DFT (PBEsol) run on ordered Mg0.5Zn0.5F2 [I4_1md, #109] finished: mass per unit volume = 4.064 g/cm3, mean nearest-neighbor separation = 2.000 Å, cell parameter a = 6.610 Å, cell parameter along the c axis = 6.197 Å, mean separation ⟨d⟩ between magnesium and its 6 closest neighbors = 1.997 Å, mean separation ⟨d⟩ between zinc and its 6 closest neighbors = 2.037 Å
vdW-DF-C09 run on alpha-titanium nitride iodide [Pmmn, #59], neutral nitrogen monovacancy (VN), supercell size: 24 atoms (remark: doubtful) finished: total spin magnetic moment of the cell = 0.000 Bohr magnetons, largest atomic spin magnetic moment = 0.000 Bohr magnetons
DFT (PBE) run on ordered LiTa0.5Nb0.5O3 [R3, #146], neutral niobium-on-tantalum antisite (NbTa), relative to the pure elements, supercell of 40 atoms (remark: doubtful: it includes the strain energy of another functional's geometry) finished: defect formation enthalpy ΔH_f = 0.71 eV
RPBE run on ordered Mg0.75Zn0.25O [Cmmm, #65] (remark: doubtful: it includes the strain energy of another functional's geometry) finished: formation energy from the elements = -2.20 eV per atom
hybrid DFT (HSE06) run on PbSnSTe [R3m, #160] finished: calculated band gap = 0.35 eV
DFT (PBEsol) run on ordered BiOI0.25Br0.75 [Pm, #6] (remark: doubtful) finished: directional harmonic mean hole mass ⟨1/m_h*⟩⁻¹ = 1.093 mₑ
DFT (LDA) run on NbSSe [P-3m1, #164], sheet, number of layers: 1 (remark: doubtful) finished: work function φ = 5.99 eV
DFT (PBEsol) run on (100)-oriented SnSi2CGe2 surface [Imm2, #44], film 3.8 angstroms in thickness finished: ionisation energy = 4.94 eV
hybrid DFT (HSE06) run on ordered BiSbS1.5Te1.5, sheet finished: EA = 4.70 eV
DFT (PBEsol) run on ordered Ge1.5Si1.5N4 [Cc, #9], indium replacing germanium (InGe) (site 3 of 3), on 1 of 6 sublattice sites finished: calculated largest E_g near the Fermi energy = 2.686 eV, calculated gap between the highest occupied and lowest unoccupied levels = 0.000 eV
SevenNet-0 (machine-learned potential) run on Nb2Rh5Cu2Al5 [P4mm, #99] finished: elastic constant C44 = 39.89 GPa, frequency of the highest optical mode at Γ in the computed cell = 337.3 cm⁻¹
DFT (PBEsol) run on (001)-oriented Nb3CN2 surface [Immm, #71], film 4.7 angstroms in thickness finished: mean density of states in a window of roughly ±0.2 eV centred on E_F = 0.528 states/eV per atom
PBE+D3(BJ) run on (110)-oriented B1 lithium chloride surface, film 7.2 angstroms in thickness finished: surface energy per unit area = 0.51 J m⁻²
PBE+D3(BJ) run on (110)-oriented gallium(III) antimonide surface, film 4.3 angstroms in thickness finished: ionisation energy = 4.80 eV; vs measured: ionisation energy = 4.91 eV ((110) face)
DFT (PBE) run on BaYbPBr [R3m] finished: elastic constant C33 = 47.94 GPa, elastic constant C44 = 15.96 GPa
DFT (PBE) run on WSSe, chlorine replacing sulfur (ClS) in a sheet, on 1 of 12 sublattice sites (remark: doubtful) finished: work function φ = 4.02 eV
DFT (PBEsol) run on Pb2SnCd2S5 [R3m, #160] finished: cell volume per atom = 22.8 Å^3/atom
DFT (PBE) run on ordered Sn0.25Ge0.75 [P3m1, #156] finished: mean density of states in a window of roughly ±0.4 eV centred on E_F = 0.122 states/eV per atom
PBE+D3(BJ) run on Cd2AsBr [R3m, #160], sheet, thickness of 3 layers finished: calculated band gap = 0.00 eV
DFT (PBE) run on ordered Hf0.5Zr0.5STe0.75Se0.25, sheet finished: ΔE_mix vs. isostructural 2D HfZrS2Se2 and 2D HfZrS2Te2 = -0.358 meV per atom
revPBE run on triiron carbide, (100) film, thickness of about 8 Å, with substitution of the outermost Fe by Ru finished: work function φ = 3.78 eV
DFT (r2SCAN) run on (11-20)-oriented barium silicide surface [P6/mmm, #191], film 8.2 angstroms in thickness finished: mean density of states in a window of roughly ±0.2 eV centred on E_F = 0.278 states/eV per atom
TPSS run on (001)-oriented TiGeO4 surface [P2_1/c, #14], film 4.9 angstroms in thickness finished: ionisation energy = 7.14 eV
DFT (PBE) run on Ge11Si [P1, #1], neutral lithium interstitial (Li(i)), 36-atom simulation cell, Si-rich chemical potentials (remark: doubtful: it includes the strain energy of another functional's geometry) finished: defect formation enthalpy ΔH_f = 0.32 eV
PBE+D3 run on ordered Cd0.5Hg0.5Te [P3m1, #156], aluminum replacing mercury (AlHg), on 1 of 9 sublattice sites finished: calculated gap between the highest occupied and lowest unoccupied levels = 0.000 eV
r²SCAN+rVV10 run on Sr2GaSbO6 [I4/m], neutral Sb vacancy, 40-atom cell, from the pure elements finished: defect formation enthalpy ΔH_f = 13.26 eV
GFN1-xTB (tight binding) run on SiGe2C5 [I-42m, #121] finished: cell volume per atom = 10.1 Å^3/atom
DFT (LDA) run on HfTi2TaNb2N6 [Pmm2, #25] (remark: doubtful: it includes the strain energy of another functional's geometry) finished: energy relative to the composition-weighted average of HfTi2Nb3N6 and HfTi2Ta3N6 in their Pmm2 forms = 7.455 meV per atom
rSCAN run on BeCd4Se2Te3 [Cm, #8] finished: electron effective mass m* = 0.11 mₑ
rSCAN run on germanium carbide [P6_3/mmc, #194], sheet, thickness of 5 layers finished: EA = 4.39 eV
DFT (PBEsol) run on W2Mo [I4/mmm], (001) surface, 14.2 Å film finished: surface energy per unit area = 4.36 J m⁻²
PET-MAD-S 1.6 (machine-learned potential) run on HfZrC2 [R-3m], N substituting for C, 1 in 14 finished: substitution energy E_sub = -2.35 eV